DFT results

LiCaAs (P4/nmm) by r2SCAN+rVV10 -> formation energy per atom -1.22 eV atom⁻¹
CuSb$_2$ (Pa$\bar{3}$), wavelength: 633, thickness: 10 by PBEsol -> smallest eigenvalue of the plasma frequency tensor 5.47 eV, reflectance R at λ = 633 nm 77 %, LSPR quality factor −ε′/ε″ (λ = 633 nm) 0.80, L* 90, colour coordinate a* 1, CIELAB yellow-blue coordinate b* 2
TcOsB$_2$ (P$\bar{6}$m2) by LDA -> absorption length at 30.4 nm (TDDFT) 18.1 nm, absorption length at 58.4 nm (TDDFT) 4.7 nm, reflectivity at 30.4 nm (TDDFT) 1.19 %, reflectivity at 58.4 nm (TDDFT) 39.6 %
RbGeBr$_3$ (R$\bar{3}$) by HSE06 -> calculated band-gap energy 4.04 eV [measured: RbGeBr3 (perovskite): band gap 2.74 eV]
WSi2P4 (P63/mmc) by an independent-particle absorption spectrum (r2SCAN+rVV10, shifted to HSE06's gap) -> Δn(589 nm) 0.140, optical constant n at 589 nm 3.71, calculated energy of the absorption threshold above the fundamental gap 0.00 eV
BeAs (P2$_1$/m), temperature: 300 by r²SCAN -> r2SCAN Boltzmann-transport lattice thermal conductivity κ$_l$ along the best-conducting direction at 300 K 40.76 W m-1 K-1, r2SCAN phonon thermal conductivity κ$_{ph}$ in the direction of poorest heat conduction at 300 K 9.26 W m-1 K-1, lattice thermal conductivity anisotropy κ$_{max}$/κ$_{min}$ at 300 K (r2SCAN) 4.4, average lattice thermal conductivity κ$_L$ at 300 K without isotope scattering (Boltzmann transport equation, r2SCAN) 21.67 W m-1 K-1, mean phonon Γ/ω (r2SCAN, 300 K) 1.1 %, r2SCAN BTE coherent share of κ$_{lat}$ at 300 K 1 %
KCrTe (P4/nmm) by r2SCAN+rVV10 -> maximum local magnetic moment 4.01 μB, μ$_{0M}$ 0.00 T, E(lowest non-FM order) − E(FM) -302 meV per magnetic atom
Pr$_2$O$_3$ (P$\bar{4}$m2) by r²SCAN -> total (electronic + ionic) dielectric constant 21.7 [measured: Pr2O3 (phase not stated): static permittivity 30 (gate dielectric)]
HfTi$_3$Os$_4$ (Im$\bar{3}$m) by r²SCAN -> intrinsic resistivity at 300 K 4.8 μΩ cm
Na$_2$MgF$_4$ (I4/mmm), temperature: 300 by self-consistent phonons (a learned potential corrected by r2SCAN, on DFT's structure as the potential relaxed it when warm) -> degree of anharmonicity σ at 300 K from SCPH with a machine-learned potential corrected to r2SCAN, neglecting zero-point vibrations 0.67
Gd3Co7Ni2B6 (Cmmm) by PBEsol -> full-QHA α$_V$/3 at 300 K (PBEsol) 8.2 ×10⁻⁶ K⁻¹, fraction of the positive thermal expansion canceled by negative-Grüneisen modes at 300 K (PBEsol) 2 %
tetragonal BiOCl by r²SCAN -> optical permittivity ε$_{opt}$ 5.54
NaMg$_2$InS$_4$ (Cmmm) by r²SCAN -> electron DOS mass 0.41 m₀, electron effective mass in the lightest direction 0.35 m₀, electron effective mass in the heaviest direction 0.49 m₀, energy separation to the next conduction band at the CBM 0.74 eV, hole DOS mass 2.97 m₀, hole effective mass in the lightest direction 0.54 m₀
CsSbO2 (C2/c) by r2SCAN+rVV10 -> volume per atom 23.1 Å^3/atom
KB$_5$C (Pm) by r2SCAN, of the electrons alone, at long wavelengths -> index of refraction (n) 2.397, birefringence Δn 0.039
IO$_2$F (P2$_1$2$_1$2$_1$) by r2SCAN+D4 -> principal component of the electric field gradient at the iodine nucleus -65.86 10²¹ V/m², asymmetry parameter of the electric field gradient at the iodine site 0.65, highest ¹²⁷I NQR frequency 307.3 MHz
PbO (P4/nmm) by HSE06 -> calculated smallest direct band-gap energy E$_g$,dir 2.82 eV, crystal density 8.32 g cm⁻³, energy above the convex hull of competing phases -172 meV per atom [measured: smallest direct gap 2.84 eV (300 K, optical absorption), density 9.355 g/cm³ (tetragonal)]
SrPd$_2$H$_3$ (I4/mmm) by PBEsol -> formation energy per atom -0.50 eV atom⁻¹
Sr2PbO2(SO4) (Cmc21) by HSE06 -> calculated band-gap energy 4.10 eV
Cs$_2$Hg$_5$Cd (Cmcm) by r2SCAN+rVV10 -> formation energy per atom -0.15 eV atom⁻¹
Ag$_2$GeF$_6$ (P$\bar{3}$1m) by r2SCAN+D4 -> volume per atom 13.8 Å^3/atom
PtTiO$_4$ (I4$_1$md) by PBEsol -> volume per atom 10.6 Å^3/atom
Pb3SF4 (P2/m) by PBEsol -> volume per atom 19.2 Å^3/atom
BaCuGe (P6$_3$/mmc) by r2SCAN+rVV10, from the optical spectrum -> Drude plasma frequency 4.40 eV
K2NiF4-type Ba$_2$SnO$_4$ by HSE06 -> calculated smallest direct band-gap energy E$_g$,dir 4.72 eV, bandgap calculated with spin–orbit coupling (SOC) 4.37 eV
Pt2InAl (I4/mcm), wavelength: 633, thickness: 10 by PBE, for the best-conducting or the mean polarisation -> energy ħω_pl of the lowest plasma resonance (highest-conductivity or mean polarisation) 16.18 eV
NaZnNb3O9 (Cc) by HSE06 -> calculated smallest direct band-gap energy E$_g$,dir 3.22 eV
CaThGa$_4$ (P6/mmm) by PBEsol -> net magnetic moment μ 0.00 μ_B/atom
K$_2$NaNbO$_4$ (Amm2) by r²SCAN -> calculated smallest direct band-gap energy E$_g$,dir 2.12 eV
Li$_2$Ni$_4$GeSi (P4/mmm) by r²SCAN -> crystal density 6.78 g cm⁻³, energy above the convex hull of competing phases 4 meV per atom, cohesive energy 4.19 eV atom⁻¹, N(E$_F$) 0.57 per eV per atom
gamma-AgI by r2SCAN+rVV10 -> total (electronic + ionic) dielectric constant 6.4 [measured: static permittivity 10 (sphalerite)]
BaPt6B4 (P-3m1) by r²SCAN -> crystal density 12.73 g cm⁻³, energy above the convex hull of competing phases 4 meV per atom, cohesive energy 6.04 eV atom⁻¹, N(E$_F$) 0.28 per eV per atom